{"compound": "In2GaNAs2", "space_group": "Imm2", "method": "PET-OMat-S (machine-learned potential)", "volume per atom [Å³ per atom]": 22.4}
{"compound": "Cr7MoN8", "space_group": "Cm", "system": "under biaxial strain of +0.75% in the (001) plane", "method": "GGA-PBE", "remark": "doubtful", "calculated bandgap energy [eV]": 0.00}
{"compound": "monoclinic NaOH", "system": "uniaxial strain ε = -1.5% along [010]", "method": "GW (G0W0 from PBE)", "calculated lowest direct bandgap [eV]": 5.843}
{"compound": "CoPd", "space_group": "R-3m", "method": "r²SCAN", "density of states N(E) averaged over approximately EF ± 0.2 eV [states/eV per atom]": 1.064, "mean Fermi velocity ⟨vF⟩ [10⁵ m/s]": 3.693, "electron spin polarization in an energy window around EF [%]": -75.13, "largest local magnetic moment (spin contribution) [Bohr magnetons]": 2.157, "expt.": "CoPd (alloy, Fm-3m): ordered moment = 2 μB (for Co, neutron diffuse scattering)"}
{"compound": "ZrS", "space_group": "P4/nmm", "system": "under biaxial strain of -2.25% in the (001) plane", "method": "GGA-PBEsol", "density of states N(E) averaged over approximately EF ± 0.2 eV [states/eV per atom]": 0.645}
{"compound": "Zr2CrSi6", "space_group": "C222", "system": "under biaxial strain of -3.6% in the (100) plane", "method": "GGA-PBE", "lattice parameter a [Å]": 4.889, "lattice parameter b [Å]": 8.228, "c-axis lattice parameter [Å]": 6.422, "density ρ [g/cm^3]": 5.180, "average nearest-neighbor distance ⟨dNN⟩ [Å]": 2.488, "shortest bond length from Zr to its first coordination sphere [Å]": 2.576}
{"compound": "Ti5NiBSi2", "space_group": "Amm2", "system": "under biaxial strain of +1% in the (001) plane", "method": "GGA-PBEsol", "d_max from B to its first coordination shell [Å]": 2.491, "out-of-plane strain normal to (001) [%]": -0.806}
{"compound": "Ba2SnTiO6", "space_group": "Amm2", "system": "uniaxial strain ε = +1.5% along [001]", "method": "GGA-PBEsol", "strain energy Es [meV/atom]": 1.761, "axial stress under uniaxial loading (tensile positive) [GPa]": 2.781}
{"compound": "TaNb3S8", "space_group": "P3m1", "method": "GGA-PBE", "remark": "doubtful: it includes the strain energy of another functional's geometry", "formation energy from the elements [eV per atom]": -1.07}
{"compound": "SrSc2Si2", "space_group": "P4mm", "method": "PET-OMAD-S+D3(BJ) (machine-learned potential)", "lowest q = 0 optical phonon frequency ν_opt (minus sign if imaginary) [1/cm]": 79.69}
{"compound": "ZrMoC2", "space_group": "P4/mmm", "system": "uniaxial strain ε = +2.25% along [001]", "method": "GGA-PBEsol", "volume per atom [Å³ per atom]": 11.5}
{"compound": "Hg2MgSTe2", "space_group": "Imm2", "system": "uniaxial strain ε = -1% along [100]", "method": "GGA-PBEsol", "volume per atom [Å³ per atom]": 30.4}
{"compound": "HfZrSi2O8", "space_group": "I-4m2", "system": "uniaxial strain ε = +2.4% along [100]", "method": "PET-MAD-S 1.6 (machine-learned potential)", "volume per atom [Å³ per atom]": 11.0}
{"compound": "TlGaBi2", "space_group": "P4/mmm", "method": "GGA-PBE", "density of states N(E) averaged over approximately EF ± 0.2 eV [states/eV per atom]": 0.480}
{"compound": "TiMoN2", "space_group": "R-3m", "method": "GGA-PBE", "density of states N(E) averaged over approximately EF ± 0.2 eV [states/eV per atom]": 0.556, "mean Fermi velocity ⟨vF⟩ [10⁵ m/s]": 5.301}
{"compound": "Zr2Ti3N5", "space_group": "R-3m", "method": "GGA-PBEsol", "density of states N(E) averaged over approximately EF ± 0.2 eV [states/eV per atom]": 0.391}